DFT results

Crystal; Symmetry; System; Functional; Result; lab value
antiperovskite GaMn₃C; -; ferromagnetically ordered; r2SCAN; "average DOS within approximately ±0.4 eV of the Fermi level 0.726 states/eV per atom; spin polarization around the Fermi energy -15.84 %; largest local magnetic moment (spin contribution) 2.791 μB"; GaMn3C (Pm-3m): ordered moment = 1.54 μB (powder, for Mn, 150 K, neutron diffraction)
Ga₂CO; P3m1; -; optB88-vdW; average volume per atom 13.0 Å3/atom; -
ordered TiS₁.₇₅Te₀.₂₅; R3m; -; MACE-MPA-0 (machine-learned potential); formation energy -1.19 eV/atom; -
TaFeRu₂; Fm3̄m; -; PBEsol; "C12 199.5 GPa; C44 126.5 GPa; largest local magnetic moment (spin contribution) 3.170 μB; Hill-averaged Poisson ratio 0.314; aggregate compressional wave velocity V_P 5.629 km s⁻¹; polycrystalline transverse sound velocity 2.932 km s⁻¹"; -
ordered Fe₃Sn₀.₅Ge₀.₅C; P4/mmm; -; PBE; average DOS within approximately ±0.2 eV of the Fermi level 0.799 states/eV per atom; -
PbGaTe; R3̄m; -; rev-vdW-DF2; average DOS within approximately ±0.2 eV of the Fermi level 0.536 states/eV per atom; -
ordered Sc₀.₂₅Ga₀.₂₅Al₀.₅N; Cm; -; MS2; directionally averaged hole effective mass (harmonic mean) 1.907 m0; -
rutile SnO2; P42/mnm; +1.5% biaxial strain in the (110) plane, other dimensions held; HSE06; computed electronic band gap 2.06 eV; unstrained SnO2 (rutile, P42/mnm): band gap = 3.8 eV (powder, UV-vis-NIR diffuse reflectance)
ordered Cd₂SnS₂Te₀.₅Se₀.₅; Amm2; -; PET-OMAD-S (machine-learned potential); lowest zone-center optical phonon frequency (negative if imaginary) 18.94 cm^-1; -
Cr₂SrAs₂; I4/mmm; uniaxial strain ε = +2.4% along [001]; PBE; computed electronic band gap 0.00 eV; unstrained Cr2SrAs2 (I4/mmm): band gap = 0 eV (metallic, no gap)
TaY₃O₇; Cmcm; -; PBEsol; computed lowest direct band-gap energy E_dir 3.514 eV; -
Zn2SnGeO6; C2/m; -1% uniaxial strain along [001]; PBEsol; "energy relative to the unstrained structure 0.932 meV atom⁻¹; tension-positive uniaxial stress -2.388 GPa"; -
ordered In₀.₅Ga₀.₅Te; -; 2D slab; PBEsol; "average nearest-neighbor distance 2.674 angstrom; thickness t measured between outermost atomic centres 5.285 angstrom; lattice parameter along the a axis 4.154 angstrom; avg. NN distance at the Te site (3 neighbors) 2.751 angstrom"; -
Ga₆P₅As; P3m1; -1% (0001) biaxial strain; PBE; out-of-plane strain ε_⊥ for the (0001) orientation 0.361 %; -
Al₅Cu₄Rh₃; Cmm2; -; PBEsol; "density 7.148 g cm⁻³; average nearest-neighbor distance 2.418 angstrom; lattice parameter along the a axis 4.609 angstrom; cell parameter along the b axis 8.198 angstrom; length of lattice vector c 8.581 angstrom; Rh-site bond distance averaged over the first neighbor shell 2.802 angstrom"; -
OsRb₂Br₆; Fm3̄m; -; PBEsol; net magnetic moment μ 0.22 Bohr magnetons per atom; -